ZnCdSeTe (space group I212121) was studied in DFT-r2SCAN, where its formation energy per atom equals -0.66 eV per atom.
Zr6N2O (space group P-31m) was studied in DFT (LDA), where its mean atomic volume equals 15.6 Å3/atom.
Within DFT (LDA), tetragonal perovskite monostrontium ruthenate (space group I4/mcm) ((110) biaxial strain, ε = -0.5%) is found to have a net magnetic moment μ of 0.26 μ_B/atom. Measurements on unstrained SrRuO3 (perovskite) find a saturation moment per atom of 0.32 μB (approximate, ground state).
intermetallic ZrCoZn (space group Cmcm) (+0.8% [001] uniaxial strain) was studied in DFT (LDA), where its D(E) averaged from about 0.2 eV below to about 0.2 eV above EF equals 0.586 states/eV per atom, its E_strain equals 0.494 meV atom⁻¹ and its applied uniaxial stress (σ > 0 for tension) equals 1.282 GPa.
Al4Se3S3 (space group Cm) (-0.5% [001] uniaxial strain) was studied in evGW0@PBEsol, where its computed band gap equals 2.51 eV.
Within DFT (LDA), Cd5SeTe4 (space group I-4) is found to have a formation energy per atom of -0.39 eV per atom.
intermetallic Zr2PdAl3 (space group R-3m) (+3% [1-100] uniaxial strain) was studied in PET-OMat-S (machine-learned potential), where its min. optical phonon freq. at Γ (imag. as negative) equals 112.3 1/cm.
Within DFT-HSE06, Bi3SbO8 (space group P-1) (remark: doubtful: it includes the strain energy of another functional's geometry) is found to have a ΔH_mix relative to BiO2 (C2/c) and SbO2 (C2/c) of -107.5 meV atom⁻¹.
Within DFT-HSE06, AlBN2 (space group P-4m2) is found to have a computed Eg (direct) of 4.402 eV.
Within DFT (LDA), intermetallic MoCr2Al (space group Fm-3m) is found to have a net magnetic moment μ of 0.66 μ_B/atom.
Within DFT-r2SCAN, indium monoantimonide-IV (space group Cmcm) (+1.2% [001] uniaxial strain) is found to have a min. optical phonon freq. at Γ (imag. as negative) of 16.68 1/cm.
fluorite-type LaH2 (space group Fm-3m) was studied in DFT-r2SCAN, where its D(E) averaged from about 0.4 eV below to about 0.4 eV above EF equals 0.299 states/eV per atom, its unscreened plasma energy averaged over polarisation directions equals 3.962 eV and its orientation-averaged ρλ product equals 17.43 10⁻¹⁶ Ω m². Experimentally, LaH2 (Fm-3m) has a plasma energy of 3.88 eV (film, ellipsometry).
the scandium zirconium oxide Sc4ZrO4 (space group I4/m) (lattice parameters set to Sc4ZrN4 values) was studied in OFR2, where its D(E) averaged from about 0.2 eV below to about 0.2 eV above EF equals 0.520 states/eV per atom.
Within PET-MAD-S 1.6 (machine-learned potential), intermetallic ScPdCu (space group I4mm) is found to have a K0 of 103 GPa.
Within DFT (LDA), intermetallic MoPd5 (space group P-62m) is found to have a computed band gap of 0.00 eV.
the copper zirconium telluride Cu4ZrTe4 (space group I-42m) was studied in PET-OMAD-S (machine-learned potential), where its elastic stiffness c44 equals 28.49 GPa, its Poisson's ratio (Hill) equals 0.303, its longitudinal wave velocity of the polycrystalline aggregate equals 3.781 km s⁻¹, its transverse sound velocity vt of the polycrystalline aggregate equals 2.009 km s⁻¹ and its elastic-constant Debye temperature TD equals 231.3 K.
intermetallic TiRuRhMg (space group F-43m) (lattice parameters set to TiRuRhIn values) was studied in DFT-r2SCAN, where its D(E) averaged from about 0.2 eV below to about 0.2 eV above EF equals 0.613 states/eV per atom, its average electron speed at the Fermi level equals 4.996 10⁵ m/s, its unscreened plasma energy averaged over polarisation directions equals 5.400 eV and its orientation-averaged ρλ product equals 9.207 10⁻¹⁶ Ω m².
Within DFT-r2SCAN, intermetallic VMo5Al2 (space group P-4m2) is found to have a phonon contribution to the basal-plane electrical resistivity at 300 K of 27.64 uOhm cm, a c-axis electron-phonon resistivity at 300 K of 29.61 uOhm cm, an electron-phonon coupling strength λ of 0.254 and an average distance an electron travels between collisions at 300 K of 8.106 nm.
Within DFT-r2SCAN, Na2Ga2O2SSe (space group Pm) (-1% biaxial strain in the (001) plane) is found to have a mean atomic volume of 18.9 Å3/atom.
Mg4TeSe3 (space group Pm-3m) was studied in DFT-HSE06, where its computed band gap equals 1.99 eV.
the hafnium zirconium titanium telluride HfZrTiTe6 (space group P3m1) was studied in DFT (LDA), where its mean atomic volume equals 26.3 Å3/atom.
Within DFT-PBEsol, the potassium calcium iridium hydride KCaIrH6 (space group F-43m) is found to have an ε(0) of 9.9.
Within DFT-r2SCAN, the yttrium scandium indium nitride Y2ScInN4 (space group Pmm2) (-3.6% [001] uniaxial strain) is found to have an E_strain of 18.50 meV atom⁻¹ and an applied uniaxial stress (σ > 0 for tension) of -12.40 GPa.
Within DFT-PBEsol, indium monobismuthide (space group P4/nmm) is found to have a K0 of 43 GPa.
Sr3Ca3SnS8 (space group R-3m) was studied in r2SCAN+D3(BJ)-ATM, where its ε(0) equals 10.0.
Within PBEsol+D3, gamma-H4NBr (+1.5% [100] uniaxial strain) is found to have a computed Eg (direct) of 4.701 eV.
Within DFT-HSE06, intermetallic RhNi3 (space group I4/mmm) (remark: doubtful: the cell isn't fully relaxed) is found to have a D(E) averaged from about 0.2 eV below to about 0.2 eV above EF of 0.613 states/eV per atom, a spin polarisation near the Fermi level of -60.14 %, an elastic stiffness c11 of 40.23 GPa, an elastic stiffness c12 of 245.8 GPa, an elastic stiffness c13 of 177.2 GPa and an elastic stiffness c33 of 182.8 GPa.
Al2PSb (space group P-4m2) (+1% biaxial strain in the (110) plane) was studied in DFT-r2SCAN, where its lattice parameter a equals 4.112 Å, its c lattice constant equals 5.897 Å, its ρ_calc equals 3.442 g/cm³, its mean nearest-neighbour distance equals 2.486 Å, its minimum distance from P to its nearest neighbors equals 2.438 Å and its first-shell P bond distance (max.) equals 2.438 Å.
Within HSE06+D3(BJ), InSbSe3 (space group Cmc21) is found to have a computed band gap of 0.59 eV. In experiments on InSbSe3 (Pnma), the band gap is 0.92 eV (optical measurement).
the titanium gallium nitride Ti2GaN (space group R-3m) (under +0.75% shear between [1-100] and [0001]) was studied in PET-OMat-S (machine-learned potential), where its min. optical phonon freq. at Γ (imag. as negative) equals 128.4 1/cm.
Within PET-OMAD-S (machine-learned potential), MgK2GeTe4 (space group I-42m) (lattice parameters set to K2MgSnTe4 values) (remark: without LO-TO splitting) is found to have a top zone-centre optical mode of 254 1/cm.
TaAu2Al (space group P63/mmc) was studied in vdW-DF2, where its mean atomic volume equals 19.4 Å3/atom.